formula; space group; system; functional; remark; result; expt.
tetragonal ordered Cd0.4Hg0.4Zn0.2Se; #119; S_Se (next to 2 Cd and 2 Zn), 20% S doping; rVV10+U; -; theoretical gap between the highest occupied and lowest unoccupied levels 0.000 eV; -
YSc2Pd4In; R-3m; (10-10) surface, 4.0 Å film; DFT-HSE06; -; WF 3.21 eV; -
orthorhombic Zr2HfN; #71; (010) surface plane, 10.9 Å thick; optB88-vdW; doubtful: it includes the strain energy of another functional's geometry; specific surface energy 1.89 J/m^2; -
Y2Cr2C3; C2/m; (010) surface, 6.7 Å film; DFT-r2SCAN; -; DOS within ~0.2 eV of EF 0.590 states/eV per atom; -
monoclinic Al8Ir2Ge; #12; -; WC; doubtful: it includes the strain energy of another functional's geometry; formation energy from the elements -0.47 eV atom⁻¹; -
Ti3Ga; Pm-3m; -; r2SCAN+SOC; -; mean atomic volume 16.1 Å³ per atom; Ti3Ga (P63/mmc): volume 16.54 Å³/atom (diffraction)
trilayer nickelate La438; -; Ti_Ni (site 1 of 2), on 1 of 6 sublattice sites; DFT-PBEsol; -; "DOS within ~0.4 eV of EF 0.189 states/eV per atom; spin polarization near EF -14.86 %; net magnetic moment of the simulation cell (spin only) 2.143 μ_B; maximum local spin moment 0.910 μ_B"; -
rhombohedral AlCr3Mn2Se8; #166; Mn_Cr^0, supercell of 28 atoms; DFT-PBEsol; -; "net magnetic moment of the simulation cell (spin only) 38.93 μ_B; maximum local spin moment 4.110 μ_B"; -
Nb8Al; Fmmm; -; GFN1-xTB (tight binding); -; bulk elastic modulus 111 GPa; -
tetragonal FeSrB; #129; (100) surface plane, 5.5 Å thick; optB88-vdW; doubtful: it includes the strain energy of another functional's geometry; specific surface energy 1.54 J/m^2; -
monoclinic ordered Mg0.25Cd0.5Hg0.25S; #6; V_Hg^0, vs. pure elements, 32 atoms/cell; WC; doubtful: it includes the strain energy of another functional's geometry; E_f 3.79 eV; -
ordered In0.875Ga0.125Se; -; V_Se^0 (site 1 of 4) in a sheet, supercell of 32 atoms; DFT-HSE06; doubtful; ionisation energy 5.65 eV; -
orthorhombic Ga2InP2Sb; #44; Ge_P (next to 4 Ga), on 1 of 10 sublattice sites; r2SCAN+rVV10+SOC; doubtful: it includes the strain energy of another functional's geometry; substitution energy E_sub 0.90 eV; -
cubic Sn4Cu3CaO12; #204; -; r2SCAN+D3(BJ)-ATM; -; maximum local spin moment 0.675 μ_B; -
monoclinic Na3HClF; #12; -; DFT-r2SCAN; -; mean atomic volume 16.4 Å³ per atom; -
tetragonal AuPd9Mg2; #123; Ga_Au, on 1 of 4 sublattice sites; DFT-r2SCAN; -; "unit-cell parameter a 3.923 Å; cell length c 11.87 Å; average distance from the dopant site to its 12 nearest neighbors 2.756 Å; relative change in volume per atom -0.401 %"; -
hexagonal W2Hf2C3Si; #194; P_C (next to 6 W), 5.56% P doping; DFT-PBEsol; -; DOS within ~0.4 eV of EF 0.368 states/eV per atom; -
trigonal PtNi; #156; (11-20) surface plane, 8.0 Å thick; DFT (LDA); -; "DOS within ~0.2 eV of EF 1.879 states/eV per atom; spin polarization near EF -53.68 %; maximum local spin moment 0.896 μ_B"; -
SrBiO3; R-3; -; DFT-HSE06; -; theoretical band gap Eg 1.50 eV; -
rock-salt indium(III) nitride; -; Fe_In, on 1 of 16 sublattice sites; DFT-r2SCAN; -; "unit-cell parameter a 4.641 Å; average distance from the dopant site to its 6 nearest neighbors 2.253 Å; relative change in volume per atom -1.323 %"; -
rhombohedral AlCu3Ag3; #160; Pd_Ag (site 3 of 3), on 1 of 12 sublattice sites; DFT-r2SCAN; -; DOS within ~0.4 eV of EF 0.272 states/eV per atom; -
tetragonal InCuAu2; #139; (100) surface plane, 8.3 Å thick; DFT-PBEsol; -; DOS within ~0.2 eV of EF 0.340 states/eV per atom; -
Dy2CuGa; P4/mmm; (110) surface, 4.9 Å film; DFT-PBEsol; not the ground state; "mean nearest-neighbour distance 2.787 Å; film thickness t from the outermost nuclear positions 2.699 Å; minimum nearest-neighbour distance 2.731 Å"; -
hexagonal iron germanide; -; Cr_Fe, on 1 of 18 sublattice sites; DFT-PBEsol; -; "unit-cell parameter a 4.908 Å; cell length c 3.981 Å; average distance from the dopant site to its 10 nearest neighbors 2.463 Å; relative change in volume per atom 0.754 %"; -
Rb2SnI6; P21/c; -; DFT-PBEsol; -; mean atomic volume 41.2 Å³ per atom; Rb2SnI6 (Fm-3m): volume 43.36 Å³/atom (diffraction)
L12 Cu3Pd; -; Co_Pd, on 1 of 8 sublattice sites; DFT-HSE06; -; "DOS within ~0.4 eV of EF 0.221 states/eV per atom; spin polarization near EF -3.08 %; maximum local spin moment 1.986 μ_B"; -
ZnGeO3; Ibam; -; DFT-r2SCAN; -; mean atomic volume 13.3 Å³ per atom; -
orthorhombic ordered Sr2InAu3Sn1.5Ge2.5; #42; -; DFT-HSE06; -; theoretical band gap Eg 0.00 eV; -
CaCl2 (calcium chloride); -; (101) slab, ~14 Å thick, outermost Cl replaced by I; optB88-vdW; -; theoretical lowest direct bandgap 3.735 eV; -
monoclinic CuMn4O8; #12; (100) surface plane, 7.6 Å thick; DFT-r2SCAN; -; total magnetic moment per atom 1.00 μ_B/atom; -
triclinic Ag2Pt3; #1; Pb_Ag (site 3 of 4), on 1 of 12 sublattice sites; DFT-HSE06; doubtful: it includes the strain energy of another functional's geometry; substitution energy E_sub -0.70 eV; -
tetragonal Nb3Ge2; #127; Nb_Ge^0, Ge-rich environment, 30 atoms per supercell; DFT-PBEsol; -; E_f 3.71 eV; -